[PBEsol] Al2CoTi (Fm-3m): magnetization M = 0.34 μ_B/atom
[PBE+rVV10L] Au: volume per atom = 17.6 Å³ per atom [experiment: volume = 16.88 Å³/atom (293 K, diffraction)]
[r2SCAN] stannite HgCu2GeS4, (001) biaxial strain, ε = -2%: unit-cell edge length a = 5.399 angstrom, lattice constant c = 10.77 angstrom, density = 5.591 g cm⁻³, average distance from each atom to its closest neighbor = 2.296 angstrom, shortest Ge–X distance (X in the first shell) = 2.249 angstrom, maximum first-shell bond length around germanium = 2.249 angstrom [experiment: unstrained HgCu2GeS4 (low-temperature tetragonal, I-42m): density = 5.5339 g/cm³ (calculated from X-ray cell); unstrained HgCu2GeS4 (stannite, I-42m): a = 5.487, c = 10.543 Å (300 K)]
[HSE06@PBE] Ge2CO6 (C222), at the lattice parameters of Si2CO6: theoretical band gap = 6.15 eV
[PBE+D3(BJ)] GeSi2N4 (Cc), uniaxially strained by -3% along [001], zero transverse strain (remark: doubtful): reciprocal of the direction-averaged inverse hole effective mass = 1.216 mₑ
[PBE] B2 TiCo: density = 6.671 g cm⁻³, average distance from each atom to its closest neighbor = 2.585 angstrom, unit-cell edge length a = 2.985 angstrom, avg. NN distance at the Ti site (8 neighbors) = 2.585 angstrom [experiment: a = 2.995 Å (CsCl type)]
[rev-vdW-DF2] IrS2 (P63/mmc) (remark: doubtful: it includes the strain energy of another functional's geometry): relative energy vs. the Pnma polymorph = 540.6 meV/atom
[rigid-ion Morse (force field)] Ti2SrBaO6 (Amm2), under uniaxial strain of +1.5% in the [010] direction (remark: doubtful): volume per atom = 12.5 Å³ per atom
[r2SCAN] LaKSiS4 (P21/m): shortest Si–X distance (X in the first shell) = 2.098 angstrom, maximum first-shell bond length around silicon = 2.134 angstrom
[PBEsol] L12 SnPd3 (Pm-3m), under uniaxial strain of +1% in the [111] direction: volume per atom = 15.8 Å³ per atom [experiment: unstrained SnPd3 (Pm-3m): volume = 15.71 Å³/atom (diffraction)]
[rSCAN] HfPd5 (F-43m): density of states N(E) averaged over approximately EF ± 0.2 eV = 0.673 states/eV per atom
[PET-OMat-S (machine-learned potential)] CdHg5Se6 (C2): ΔHf = -0.23 eV/atom
[PBE] Sb4Bi3Br3 (C2/m), at 2 GPa: theoretical band gap = 0.00 eV
[PBE] δ-WN (P-6m2): unit-cell edge length a = 2.868 angstrom, lattice constant c = 2.902 angstrom, density = 15.89 g cm⁻³, average distance from each atom to its closest neighbor = 2.202 angstrom [experiment: a = 2.893, c = 2.826 Å (hexagonal, WC type (Bh), possibly oxygen-containing), density = 15940 kg/m³ (hexagonal)]
[LDA] ZrHfS4, sheet, +0.8% uniaxial strain along the shortest lattice vector: EA = 5.52 eV
[PET-MAD-S 1.6 (machine-learned potential)] rock-salt SrS (Fm-3m), +1% uniaxial strain along [001] (remark: without LO-TO splitting): maximum zone-center phonon frequency (no LO-TO splitting) = 191 cm⁻¹ [experiment: unstrained SrS (NaCl type, Fm-3m): zone-centre TO phonon = 194 cm⁻¹]